With r2SCAN, we obtain for Rb2NbF4 in Fmmm a volume of 18.4 Å³ per atom. Calculations on monoclinic Rb₂SnMg₂Te₄ in C2/m, #12 with MS0 yield a volume of 36.8 Å³ per atom. With SevenNet-l3i5 (machine-learned potential), we obtain for KZrAsO5 in C2/c a volume of 15.3 Å³ per atom. Calculations on trigonal TaSn₃S₄Se₄ in P3m1, #156 with rVV10 yield a volume of 23.9 Å³ per atom. Calculations on cubic Y₃ScO in Pm-3m, #221 with SevenNet-l3i5 (machine-learned potential) yield a volume of 22.3 Å³ per atom. With HSE06, we obtain for tetragonal GaNbO₄ in I-4m2, #119 a volume of 12.1 Å³ per atom. Experimentally, GaNbO4 (C2) has a volume of 12.59 Å³/atom (diffraction). Calculations on Fe2Ni in Cmmm with MACE-MPA-0 (machine-learned potential) yield a volume of 11.6 Å³ per atom. With MACE-MPA-0 (machine-learned potential), we obtain for SnPbS2 in R-3m a volume of 26.2 Å³ per atom. Calculations on orthorhombic SrCaMgPAs in Cmc2₁, #36 (at a pressure of 1.5 GPa) with HSE06 yield a volume of 25.2 Å³ per atom. With PET-MAD-S 1.6 (machine-learned potential), we obtain for orthorhombic TaGe₂ in Fddd, #70 a volume of 15.9 Å³ per atom. Measurements on TaGe2 (P6222) find a volume of 15.79 Å³/atom (diffraction). With PET-OMAD-S (machine-learned potential), we obtain for monoclinic NaAuSe₂ in C2/m, #12 a volume of 25.6 Å³ per atom. Experiment gives NaAuSe2 (P21/c) a volume of 23.74 Å³/atom (diffraction). Calculations on Cd3Hg2S4Te in Imm2 with PET-MAD-S 1.6 (machine-learned potential) yield a volume of 27.4 Å³ per atom. Calculations on tetragonal AgFeO₂ in I-42d, #122 with r2SCAN yield a volume of 13.7 Å³ per atom. Experimentally, AgFeO2 (R-3m) has a volume of 12.39 Å³/atom (diffraction). With GAM, we obtain for monoclinic CdPb₃Sn₂S₆ in Pm, #6 (at a pressure of 3 GPa) a volume of 25.9 Å³ per atom. With vdW-DF3-opt1, we obtain for tetragonal ordered Ba₀.₅Ca₀.₅Te in P4/mmm, #123 a volume of 37.1 Å³ per atom. With r2SCAN, we obtain for Nb3Ni in Pm-3n a volume of 16.3 Å³ per atom. With WC, we obtain for monoclinic NiBi₂ in C2/m, #12 a volume of 23.2 Å³ per atom. Calculations on chalcopyrite ZnSiN₂ with LDA yield a volume of 9.9 Å³ per atom. With rVV10, we obtain for trigonal NiRe₂O₈ in P-3m1, #164 ((0001) biaxial strain, ε = +3%) a volume of 15.3 Å³ per atom. Calculations on monoclinic GeO₂ in C2/m, #12 with HSE06 yield a volume of 9.7 Å³ per atom. Experimentally, GeO2 (P42/mnm) has a volume of 9.21 Å³/atom (diffraction). With MACE-MPA-0 (machine-learned potential), we obtain for Sn4SeTe3 in Pmmm a volume of 31.5 Å³ per atom. With LDA, we obtain for zinc blende AlN a volume of 10.2 Å³ per atom. When AlN (P63mc) is measured, the volume is 10.43 Å³/atom (diffraction). Calculations on monoclinic ordered AlP₀.₂₅As₀.₇₅ in Pm, #6 with PBEsol yield a volume of 22.3 Å³ per atom. Calculations on tetragonal Co₂CrSe₄ in P-42m, #111 with r²SCAN+rVV10 (remark: doubtful) yield a volume of 22.3 Å³ per atom.